Li2CaSiO4 (I-42m): theory against experiment

Lattice constant c: expt.: 6.486 Å (diffraction) | calculated: DFT-PBEsol 6.441 Å; DFT (r2SCAN) 6.454 Å
Volume: expt.: 10.33 Å³/atom (diffraction) | calculated: r2SCAN+U 10.21 Å³/atom; MACE-MPA-0 (machine-learned potential) 10.72 Å³/atom; PET-MAD-S 1.6+D3(BJ) (machine-learned potential) 10 Å³/atom; DFT (r2SCAN) 10.21 Å³/atom; rigid-ion Morse (force field) 10.45 Å³/atom; r2SCAN+rVV10 10.1 Å³/atom; DFT-PBE 10.6 Å³/atom; SevenNet-0 (machine-learned potential) 10.64 Å³/atom; r2SCANh 10.15 Å³/atom; RPBE 10.97 Å³/atom; DFT-PBEsol 10.16 Å³/atom; hybrid DFT (HSE06) 10.27 Å³/atom; HSEsol 9.97 Å³/atom; BEEF-vdW 10.73 Å³/atom
Lattice constant a: expt.: 5.047 Å (diffraction) | calculated: DFT-PBEsol 5.024 Å; DFT (r2SCAN) 5.032 Å